{"compound": "K₂ScTlCl₆", "space_group": "R3", "method": "DFT (PBEsol)", "volume per atom [Å3/atom]": 30.3}
{"compound": "CaNbVO₆", "space_group": "P1", "method": "r2SCAN meta-GGA", "volume per atom [Å3/atom]": 13.0}
{"compound": "C₁₀H₉NO₂", "space_group": "P2₁", "system": "at 4 gigapascals", "observed": "C10H9NO2 (P21) at ambient pressure: volume = 9.85 Å³/atom (294 K, diffraction)", "method": "r2SCAN+D3(BJ)", "volume per atom [Å3/atom]": 7.9}
{"compound": "Ba2Mo2PO5", "space_group": "P4/mmm", "method": "MACE-MPA-0 (machine-learned potential)", "remark": "without LO-TO splitting", "ω_max(Γ) [cm⁻¹]": 378}
{"compound": "U₄Te₃O₄", "space_group": "I4/mmm", "system": "uniaxial [001] strain of +4.5%", "method": "optPBE-vdW", "max. atomic spin moment m_s [Bohr magnetons]": 2.488}
{"compound": "TiNb₃C₂P₂", "space_group": "P3m1", "method": "r2SCAN meta-GGA", "a [Å]": 3.276, "unit-cell parameter c [Å]": 11.51, "density [g/cm³]": 6.405, "mean nearest-neighbour (NN) spacing [Å]": 2.294}
{"compound": "Mn₃Sn₂Se₂", "space_group": "R3̄m", "system": "FM spin arrangement", "method": "WC", "near-Fermi-level density of states (DOS, window half-width ≈ 0.4 eV) [states/eV per atom]": 0.553, "spin polarization ratio near the Fermi energy [%]": -12.14, "max. atomic spin moment m_s [Bohr magnetons]": 1.985}
{"compound": "Sc₅Cu₄Al", "space_group": "P4/mmm", "method": "DFT (PBEsol)", "remark": "without LO-TO splitting", "ω_max(Γ) [cm⁻¹]": 289}
{"compound": "PbZn₄Se₅", "space_group": "I4̄m2", "method": "HSE06 hybrid DFT", "a [Å]": 4.113, "unit-cell parameter c [Å]": 30.58, "density [g/cm³]": 5.545, "mean nearest-neighbour (NN) spacing [Å]": 2.527}
{"compound": "SrCu₃O₄", "space_group": "P4/mmm", "method": "MACE-MPA-0 (machine-learned potential)", "volume per atom [Å3/atom]": 13.8}
{"compound": "ordered Mg₀.₈Zn₀.₂S", "space_group": "R3m", "system": "uniaxial [112̄0] strain of +0.75%", "method": "r2SCAN meta-GGA", "electron effective mass m* [m₀]": 0.27}
{"compound": "iron disilicide", "space_group": "C2/m", "observed": "FeSi2 (β, orthorhombic, Cmce): density = 4.93 g/cm³ (X-ray)", "method": "r2SCAN meta-GGA", "density [g/cm³]": 5.153, "mean nearest-neighbour (NN) spacing [Å]": 2.306, "a [Å]": 8.366, "length of lattice vector b [Å]": 2.808, "unit-cell parameter c [Å]": 7.029, "β (conventional cell) [degrees]": 119.0}